Computed values

Formula	Symmetry	Case	Method	Remark	Result	experiment
Ti2ReIr	Fm-3m, no. 225	-	r2SCAN	-	V/N 14.8 Å³ per atom	-
AcOI2	C2/m, no. 12	-	r2SCAN+rVV10	-	G-modulus 17 GPa; Young's modulus 40 GPa	-
LiOsO3	Pmma, no. 51	-	r2SCAN	-	net spin moment 0.00 Bohr magnetons per atom	-
NaMn(CN)3	R-3, no. 148	-	r2SCAN	-	theoretical band-gap energy 0.39 eV	-
CsBiTe2	R-3m, no. 166	-	HSE06 with spin-orbit coupling	-	theoretical band-gap energy 0.78 eV	-
LuTa2O5N	C2, no. 5	-	PBE	-	ΔEf -2.73 eV per atom	-
B2 TiCo	-	spin-paired calculation	r2SCAN	-	bulk modulus B 195 GPa	TiCo (Pm-3m): bulk modulus 154 GPa
Ba2MnTcO6	Fm-3m, no. 225	-	r2SCAN+U	-	net spin moment 0.40 Bohr magnetons per atom	-
LaCrOSe2	Pnma, no. 62	-	r2SCAN	the magnetic order is undecided	net spin moment 0.60 Bohr magnetons per atom	-
Ta3NbOs4Ga2	R-3m	-	r2SCAN	-	bulk modulus B 265 GPa	-
Li2CuSb	P6_3/mmc, no. 194	-	HSE06	-	theoretical band-gap energy 0.00 eV	-
Cu3Au-type Pt3Cd	-	-	r2SCAN	-	ΔEf -0.24 eV per atom	-
HAsO3	Cc	-	r2SCAN+rVV10	-	theoretical band-gap energy 3.87 eV	-
GdCuAu	Pnma, no. 62	-	r2SCAN	-	net spin moment 2.49 Bohr magnetons per atom	-
Na14Mn2O9	P-3, no. 147	-	r2SCAN	-	largest atom-resolved magnetic moment 3.92 μB; spontaneous magnetization 0.33 T; E(lowest non-FM order) − E(FM) 1 meV per magnetic atom	-
LiBeSbO4	Imma	-	r2SCAN	-	net spin moment 0.00 Bohr magnetons per atom	-
Mg2ZnP2	P3m1, no. 156	-	r2SCAN+rVV10	-	net spin moment 0.00 Bohr magnetons per atom	-
Ra2PbMoO6	I4/m	-	HSE06	-	theoretical smallest direct band-gap energy Eg,dir 2.36 eV	-
Sn2(BF4)F3	Ccc2	-	r2SCAN+rVV10	-	V/N 14.7 Å³ per atom	Sn2(BF4)F3 (P21/c): volume 16.80 Å³/atom (diffraction)
Sr2Fe3O6Cl	Fmm2, no. 42	-	r2SCAN	-	net spin moment 0.00 Bohr magnetons per atom	-
NaMnGa2O5	P-1, no. 2	-	r2SCAN+U	-	ΔEf -2.08 eV per atom	-
RuOF3	C2, no. 5	-	r2SCAN	-	calculated density 4.72 g/cc; decomposition energy (negative if stable) 9 meV per atom; cohesion energy 4.05 eV per atom	-
CrVO4-type InPO4	-	-	HSE06	-	theoretical band-gap energy 4.48 eV	band gap 4.5 eV (orthorhombic)
YF3	P31c, no. 159	-	r2SCAN0	-	net spin moment 0.00 Bohr magnetons per atom	-